- alpha-Mg, under an applied pressure of 8 GPa: MEAM (force field) volume 19.9 Å³ per atom [experiment: Mg (P63/mmc) at ambient pressure: volume 23.79 Å³/atom (diffraction)]
- Mo4SeS7 (Cm), +2.25% biaxial strain in the (001) plane: GFN1-xTB (tight binding) (remark: doubtful: it relaxed to a cell whose proportions differ from the given one's by over 8%) hole mass (harmonic mean over directions) 1.013 m_e, energy relative to the unstrained cell 3.132 meV/atom, mean in-plane stress, positive in tension 1.136 GPa
- Cu1 I2 Na1 O6 (Pc): MACE-MPA-0 (machine-learned potential) formation energy -0.81 eV per atom
- Ge2 Si1 Sn1 (Pm), under uniaxial strain of +1% in the [001] direction: GGA-PBEsol energy relative to the unstrained cell 0.861 meV/atom, uniaxial stress, positive in tension 1.207 GPa
- CdCl2-type CoCl2 (R-3m): rVV10 volume 20.8 Å³ per atom [experiment: volume 21.09 Å³/atom (diffraction)]
- BaCuGaP2 (I-4m2), +2.25% shear strain between [100] and [001]: PBE+D4 (remark: doubtful) density of states within about 0.2 eV of the Fermi level 0.093 states/eV per atom
- Li2 Nb1 O6 Ta1 (R-3), under an applied pressure of 2.5 GPa: GGA-PBE change in volume -1.679 %
- ZrPtSe4 (P2/m): rev-vdW-DF2 density of states within about 0.2 eV of the Fermi level 0.094 states/eV per atom
- Cd1 Mg2 S4 Zn1 (Pm): MACE-MPA-0 (machine-learned potential) lowest optical phonon at the zone centre (negative if imaginary) 52.76 cm⁻¹
- Co6 Ta1 W1 (P4/mmm): EAM (force field) volume 12.3 Å³ per atom
- beta-Mn2V2O7 (C2/m), (100) biaxial strain, ε = +3%: r2SCAN meta-GGA lattice constant b 8.982 Å, lattice constant c 5.160 Å, density 3.823 g/cm³, mean distance to the nearest neighbour 1.809 Å, shortest distance from Mn to its first shell of neighbours 2.077 Å [experiment: Mn2V2O7 (beta, monoclinic, C2/m): a = 6.713, b = 8.725, c = 4.969 Å (diffraction, on the paper's own axes); unstrained Mn2V2O7 (thortveitite type, C2/m): density 3.79 g/cm³ (pycnometry)]
- Co1 F4 Li1 (P21/c), under uniaxial strain of -3% in the [100] direction: PBE0 (remark: not the ground state) net magnetic moment 0.67 μB per atom
- H1 K1 S1 (P21/m): GGA-PBEsol volume 22.1 Å³ per atom
- PdNiSi4 (R-3m): GGA-PBE density 5.139 g/cm³, mean distance to the nearest neighbour 2.388 Å, lattice constant a 3.965 Å, lattice constant c 19.75 Å, mean distance from the Pd site to its 8 nearest neighbours 2.493 Å
- ZrSiO4 (P-421m), at 2.5 GPa: r2SCAN meta-GGA (remark: doubtful) mean electron effective mass 2.69 electron masses
- Ag1 Co1 (Pmmn), at the lattice parameters of AgAl: GGA-PBE density of states within about 0.2 eV of the Fermi level 1.246 states/eV per atom, mean Fermi velocity 2.466 10⁵ m/s, spin polarisation near the Fermi level -75.28 %, largest spin moment on one atom 1.904 μB
- Al1 Rh2 Ti1 (P4/mmm): MACE-MPA-0 (machine-learned potential) lowest optical phonon at the zone centre (negative if imaginary) 103.2 cm⁻¹
- Nb1 O5 V1 (Cm), under an applied pressure of 16 GPa: GGA-PBEsol lattice constant a 12.02 Å, lattice constant b 3.606 Å, lattice constant c 3.817 Å, density 4.494 g/cm³, mean distance to the nearest neighbour 1.751 Å, shortest distance from O to its first shell of neighbours 1.606 Å
- Bi1 Cd2 O6 Ta1 (R-3), (0001) biaxial strain, ε = -3%: GGA-PBE (remark: doubtful) hole mass (harmonic mean over directions) 0.660 m_e, energy relative to the unstrained cell 23.16 meV/atom
- Hg2 Se1 Te3 Zn2 (Pm), (001) biaxial strain, ε = +2%: GGA-PBE longest distance from Zn to its first shell of neighbours 2.766 Å, strain normal to the (001) plane -1.316 %
- FeB-type TiSi (Pnma), under uniaxial strain of +1% in the [010] direction: GGA-PBEsol density of states within about 0.2 eV of the Fermi level 0.280 states/eV per atom
- O6 Pb2 Sn1 Ti1 (P4mm): GGA-PBE (remark: doubtful: it includes the strain energy of another functional's geometry) formation energy -1.78 eV per atom
- Mo1 N2 Nb1 (P-6m2), applied [0001]–[1-100] shear of +4.5%: PET-OMat-S (machine-learned potential) energy relative to the unstrained cell 16.25 meV/atom, shear stress 10.88 GPa
- Mo3 Nb1 S7 Se1 (Pm), (001) biaxial strain, ε_∥ = +3%, ε_⊥ = 0: rev-vdW-DF2 density of states within about 0.4 eV of the Fermi level 0.300 states/eV per atom, energy relative to the unstrained cell 24.03 meV/atom, mean in-plane stress, positive in tension 6.885 GPa